Formula; Space group; System; Functional; Remark; Result; experiment
MoCo2; Fd-3m; -; HSE; -; "DOS within ~0.2 eV of EF 0.363 states/eV per atom; electron spin polarization in an energy window around EF 5.95 %; largest single-site spin moment (m_max) 2.116 μB"; -
CaSn2S3; I4/mmm; -; PET-OMAD-S (machine-learned potential); -; "isotropic shear modulus μ (Hill approximation) 24.94 GPa; Young's modulus (Voigt–Reuss–Hill average) 65.49 GPa; second-order elastic constant C11 96.79 GPa; second-order elastic constant C12 61.53 GPa; second-order elastic constant C13 17.38 GPa; second-order elastic constant C33 139.7 GPa"; -
Sr2PtAu3; R-3m; -; MACE-MPA-0 (machine-learned potential); -; enthalpy of formation -0.7 eV atom⁻¹; -
CaLa2Cu; P4mm; -; r²SCAN; -; calculated band-gap energy 0.0 eV; -
CuPt4; I4/m; +0.8% biaxial strain in the (001) plane; HSE; -; calculated band-gap energy 0.0 eV; -
ordered Mg0.25Cd0.5Zn0.25O; R3m; -; MACE-MPA-0 (machine-learned potential); -; bulk modulus B 100 GPa; -
Sc3YO6; P3m1; -; r²SCAN; -; "volumetric mass density 4.562 g/cm³; average nearest-neighbor distance 2.143 Å; lattice parameter a 3.449 Å; c-axis length 11.30 Å; average Sc-site bond length (first coordination sphere) 2.216 Å"; -
SrSiO3; P212121; -; Hartree-Fock+SOC; -; calculated smallest direct gap 14.99 eV; -
RuO2; P42/mnm; -; HSE12s; -; calculated band-gap energy 0.0 eV; band gap 0 eV (a metal, no gap)
Cs2TeBr4I2; C2/m; -; optB86b-vdW; doubtful; electron effective mass 0.38 m0; -
SrMn2P2; Fmmm; -; TASK; -; "DOS within ~0.4 eV of EF 0.584 states/eV per atom; electron spin polarization in an energy window around EF 8.19 %; largest single-site spin moment (m_max) 3.033 μB"; -
ordered Mg0.75Hg0.25Te; P-43m; -; GGA-PBEsol; -; "isotropic shear modulus μ (Hill approximation) 11.99 GPa; Young's modulus (Voigt–Reuss–Hill average) 32.50 GPa; largest normal-mode wavenumber at the simulation cell's Brillouin-zone center 264.5 1/cm; mixing enthalpy with respect to F-43m HgTe and F-43m MgTe 8.977 meV/atom; Voigt-Reuss-Hill Poisson ratio ν_VRH 0.355; isotropic aggregate VP 3.327 km s⁻¹"; -
Zn2AsN3; Cmc21; -; r²SCAN+D4; -; electron effective mass 0.20 m0; -
CaSn2Sb; P4/mmm; (001)-plane biaxial strain: -4.5%; LDA; -; softest optical mode frequency at q = 0 (negative if unstable) 58.69 1/cm; -
B3N2As; R32; -; HSE; -; calculated smallest direct gap 2.502 eV; -
NiSnSb; R-3m; -; r²SCAN; -; ρλ figure of merit for c-axis transport 10.52 10⁻¹⁶ Ω m²; -
Ti3TaRu4; P4/mmm; -; r²SCAN+SOC; doubtful: it includes the strain energy of another functional's geometry; enthalpy of formation -0.7 eV atom⁻¹; -
dipotassium hexafluorotitanate (K2TiF6); Fm-3m; -; HSE; -; enthalpy of formation -3.4 eV atom⁻¹; -
ordered BeMg0.5Cd0.5Se2; I-4; -; PET-OMat-S (machine-learned potential); -; "isotropic shear modulus μ (Hill approximation) 28.83 GPa; Young's modulus (Voigt–Reuss–Hill average) 74.08 GPa; second-order elastic constant C11 89.73 GPa; second-order elastic constant C12 44.70 GPa; second-order elastic constant C13 44.19 GPa; second-order elastic constant C33 73.27 GPa"; -
ordered Sr2LaAl0.5In0.5O; I4/mmm; at the lattice parameters of Ca4La2AlInO2; HISS; without LO-TO splitting; maximum zone-center phonon frequency (no LO-TO splitting) 440 1/cm; -
MgRh5; P-62m; +1% biaxial strain in the (0001) plane; GGA-PBEsol; -; softest optical mode frequency at q = 0 (negative if unstable) 133.3 1/cm; -
Sc2SeS; R-3m; -; HSE12; -; calculated band-gap energy 0.0 eV; -
L12-ordered AgCu3; -; at the lattice parameters of PdCu3; GGA-PBEsol; without LO-TO splitting; maximum zone-center phonon frequency (no LO-TO splitting) 255 1/cm; -
Na3LuI6; R3; -; WC; -; average volume per atom 38 Å^3/atom; -
KBa2AgBr6; R3; -; GGA-PBEsol; -; calculated smallest direct gap 3.083 eV; -
Rb2AuBr; R-3m; -; GGA-PBEsol; -; bulk modulus B 12 GPa; -
ordered InP0.25As0.25Sb0.5; Pmm2; -; PET-OMat-S+D3(BJ) (machine-learned potential); -; softest optical mode frequency at q = 0 (negative if unstable) 31.61 1/cm; -
nickel digermanide (NiGe2); Fm-3m; -; GGA-PBEsol; -; average volume per atom 15 Å^3/atom; -
Ta4Nb2Mo5W; I4/mmm; -; GGA-PBEsol; -; "isotropic aggregate VP 5.195 km s⁻¹; polycrystalline transverse sound velocity 2.543 km s⁻¹; Debye temperature ΘD from the average sound velocity 335.2 K"; -
AuCu4Sn; F-43m; -; GGA-PBEsol; -; "DOS within ~0.2 eV of EF 0.356 states/eV per atom; unscreened plasma energy averaged over polarisation directions 7.136 eV; directionally averaged resistivity–mean free path product 8.922 10⁻¹⁶ Ω m²"; -
TiRhGe; P63/mmc; -; GGA-PBEsol; without LO-TO splitting; maximum zone-center phonon frequency (no LO-TO splitting) 315 1/cm; -
Pd3PtSn4; Pm; -; GGA-PBEsol; -; average volume per atom 19 Å^3/atom; -